Calculated properties

Within DFT-r2SCAN, hexagonal lithium titanium sulfide Li8TiS6 (space group P6_3cm, hexagonal) is found to have a lattice thermal conductivity in its best direction at 300 K by the Boltzmann equation in r2SCAN of 3.84 W/(m K), a free path beyond which half of the heat is carried at 300 K by the Boltzmann equation in r2SCAN of 46.2 nm, a mean lattice thermal conductivity with one isotope of each element at 300 K by the Boltzmann equation in r2SCAN of 3.72 W/(m K) and a share of the heat-carrying phonons' scattering that is by four-phonon collisions at 300 K by the Boltzmann equation in r2SCAN of 7 %.
Within Boltzmann equation in PET-MAD, on a structure that the potential relaxed and DFT didn't, CaZnPt2O6 (space group C2/m) (temperature: 300) is found to have a mean lattice thermal conductivity at 300 K by the Boltzmann equation in a learned potential of 9.49 W/(m K), a lattice thermal conductivity in its best direction at 300 K by the Boltzmann equation in a learned potential of 13.74 W/(m K), a lattice thermal conductivity in its worst direction at 300 K by the Boltzmann equation in a learned potential of 3.12 W/(m K), a ratio of the best direction's lattice thermal conductivity to the worst's at 300 K by the Boltzmann equation in a learned potential of 4.40, a mean lattice thermal conductivity with one isotope of each element at 300 K by the Boltzmann equation in a learned potential of 9.58 W/(m K) and a mean width of the phonons, as a share of their frequency, at 300 K by the Boltzmann equation in a learned potential of 2.0 %.
tetragonal rubidium azide (RbN3) (space group P4/mmm, tetragonal) was studied in DFT-HSE06, where its calculated least direct gap equals 5.04 eV.
Nb2ReAl (space group Fm-3m) (wavelength: 633, thickness: 10) was studied in DFT-PBEsol, where its least plasma energy over polarisations equals 4.65 eV, its reflectance at 633 nm equals 52 %, its plasmonic quality −ε1/ε2 at 633 nm equals 0.00, its lightness L* equals 76, its redness a* equals 3 and its yellowness b* equals -7.
CuPt-ordered InGaAs2 (space group R3m) was studied in DFT-HSE06, where its formation energy equals -0.37 eV per atom.
Within r2SCAN+rVV10, cubic thallium silver selenide TlAgSe (space group F-43m, cubic) is found to have a magnetic moment of 0.00 μB per atom.
ZrTi3Fe8Si4 (space group Pm-3m) was studied in DFT-r2SCAN, where its formation energy equals -0.45 eV per atom.
Within DFT-HSE06, tetragonal potassium magnesium antimonide KMgSb (space group P4/nmm, tetragonal) is found to have a calculated least direct gap of 1.90 eV.
beta-selenium dioxide (space group Pmc2_1, orthorhombic) was studied in G₀W₀@r2SCAN, before the exciton, where its calculated band gap by G0W0, before the exciton equals 5.92 eV.
trigonal Hf2NBr2 (space group P-3m1, trigonal) was studied in r2SCAN+rVV10, where its volume equals 19.0 Å³ per atom.
Within r2SCAN+rVV10, orthorhombic mercury aluminum sulfide HgAlS2 (space group Amm2, orthorhombic) is found to have a density of 5.08 g/cm³, an energy above competing phases of 41 meV/atom and a cohesive energy of 3.48 eV/atom.
tetragonal CuAl2SbTe2 (space group I-4m2, tetragonal) (temperature: 300) was studied in Boltzmann equation in PET-MAD (on a structure that the potential relaxed and DFT didn't), where its mean lattice thermal conductivity at 300 K by the Boltzmann equation in a learned potential equals 14.60 W/(m K), its lattice thermal conductivity in its best direction at 300 K by the Boltzmann equation in a learned potential equals 16.20 W/(m K), its lattice thermal conductivity in its worst direction at 300 K by the Boltzmann equation in a learned potential equals 11.2 W/(m K), its ratio of the best direction's lattice thermal conductivity to the worst's at 300 K by the Boltzmann equation in a learned potential equals 1.45, its mean lattice thermal conductivity with one isotope of each element at 300 K by the Boltzmann equation in a learned potential equals 15.00 W/(m K) and its mean width of the phonons, as a share of their frequency, at 300 K by the Boltzmann equation in a learned potential equals 1.0 %.
NaPd3Sn2 (space group P6mm) was studied in DFT-r2SCAN, where its magnetic moment equals 0.00 μB per atom.
Within r2SCAN+D4, monoclinic Bi2TeO6 (space group P2_1/c, monoclinic) is found to have a density of 9.04 g/cm³ and an energy above competing phases of -28 meV/atom.
Sr5As3 (space group P63/mcm) was studied in r2SCAN+rVV10, where its formation energy equals -1.29 eV per atom.
Within DFT-r2SCAN, monoclinic ordered NaBr0.5Cl2.5 (space group C2/m, monoclinic) is found to have an electronic permittivity by r2SCAN of 3.31.
Within DFT-HSE06, rhombohedral thorium nitride fluoride (ThNF) (space group R-3m, rhombohedral) is found to have a calculated least direct gap of 3.29 eV. In experiments on it, the band gap is 3.0 eV (approximate experimental value).
Within DFT-r2SCAN, Sr3AlHO4 (space group I4/mcm) is found to have a formation energy of -2.76 eV per atom.
Within r2SCAN+rVV10, rhombohedral AgSbCl6 (space group R-3, rhombohedral) is found to have a density of 3.70 g/cm³, an energy above competing phases of 16 meV/atom and a cohesive energy of 2.60 eV/atom.
LiCN2H (space group R3) was studied in DFT-r2SCAN (remark: without LO-TO splitting), where its highest zone-center phonon equals 3441 cm⁻¹.
Within DFT-r2SCAN, LaLu5Os2Rh2 (space group P4/mmm) is found to have a density of 12.34 g/cm³, an energy above competing phases of 37 meV/atom, a cohesive energy of 5.83 eV/atom and a states at Fermi level of 0.55 per eV per atom.
Within r2SCAN with the coupling to phonons, Li3Al (space group I4/mmm) is found to have a Sommerfeld coefficient γ in r2SCAN of 5.10 mJ/(mol K²).
Within DFT-r2SCAN, ScRh6P4 (space group P-6m2) is found to have a density of 8.58 g/cm³, an energy above competing phases of 54 meV/atom, a cohesive energy of 5.51 eV/atom and a states at Fermi level of 0.41 per eV per atom.
PbTiSiO5 (space group C2/c) was studied in DFT-r2SCAN, where its formation energy equals -2.71 eV per atom.